DFT results

Compound  Symmetry  System  Functional  Compression modulus [GPa]  experiment
InBGe  P63/mmc  -  PET-OMAD-S (machine-learned potential)  64  -
ScNiBi  F-43m  on the lattice of ScNiSb  PBEsol+U  135  -
MgCdTe$_2$  P3m1, no. 156  -  DFT-LDA  42  -
Na4RuPtSb4  C2/m  -  MACE-MPA-0 (machine-learned potential)  30  -
NaAgClBr  R3m  -  GGA-PBE  28  -
Al$_4$Ga$_3$Sb$_5$As$_2$  R3m, no. 160  -  PET-OMat-S (machine-learned potential)  50  -
NbW$_2$Mo  P4mm, no. 99  -  PET-OMat-S (machine-learned potential)  252  -
Ba$_2$ZrPbO$_6$  P4/mmm, no. 123  -  MACE-MPA-0 (machine-learned potential)  125  -
LiMg$_2$  P$\bar{6}$m2, no. 187  -  GGA-PBEsol  30  -
cubic CsHgCl$_3$  -  -  GGA-PBE  28  -
cubic HgTe  F$\bar{4}$3m, no. 216  -  GGA-PBEsol  42  bulk modulus = 43 GPa (zincblende)
Zr$_2$WVN$_4$  Cm, no. 8  -  PET-OMAD-S (machine-learned potential)  272  -
Zn$_3$STe$_2$  P3m1, no. 156  -  Stillinger-Weber (force field)  83  -
GdScTe$_2$  R$\bar{3}$m, no. 166  -  SevenNet-0 (machine-learned potential)  59  -
WP  P-6m2  -  PET-OMat-S (machine-learned potential)  232  -
NbAs  I4$_1$md, no. 109  -  LAK  156  bulk modulus = 180 GPa (tetragonal, high-pressure XRD)
RhAl  Pm$\bar{3}$m, no. 221  at the lattice parameters of CoAl  MACE-MPA-0 (machine-learned potential)  376  -
Mg$_2$Hg$_3$Se$_5$  Imm2, no. 44  -  SevenNet-l3i5 (machine-learned potential)  42  -
rock salt GaAs  Fm$\bar{3}$m, no. 225  -  GFN1-xTB (tight binding)  68  GaAs (phase not stated): bulk modulus = 75.5 GPa (298 K, cubic, from single-crystal elastic constants)
Cs$_2$Te  P6$_3$/mmc, no. 194  -  PBE+D3  13  -
CeHf  R$\bar{3}$m, no. 166  -  PET-OMat-S (machine-learned potential)  61  -
CuInSn2O6  R3  -  MACE-MPA-0 (machine-learned potential)  112  -
In$_3$Ga$_2$AlP$_6$  Cm, no. 8  -  PET-OMAD-S (machine-learned potential)  72  -
MoSn$_2$  P6$_2$22, no. 180  -  r²SCAN  136  -
B2 ScAg  Pm-3m  -  GGA-PBEsol  93  -
GeSi$_9$  R3m, no. 160  -  PET-OMAD-S (machine-learned potential)  86  -
BAs  P63mc  on the lattice of BP  MACE-MPA-0+D3(BJ) (machine-learned potential)  351  unstrained BAs (cubic, F-43m): bulk modulus = 142 GPa (single crystal)
SrCaNCl  R3m, no. 160  -  GGA-PBE  52  -
Nb3Mo3CuAl  R3  -  MACE-MPA-0 (machine-learned potential)  185  -
L12 ScPt$_3$  Pm$\bar{3}$m, no. 221  -  DFT-LDA  247  -
HfTaN  Pm, no. 6  -  PET-OMat-S (machine-learned potential)  223  -
B20 CoSi  -  -  GFN1-xTB (tight binding)  194  bulk modulus = 207 GPa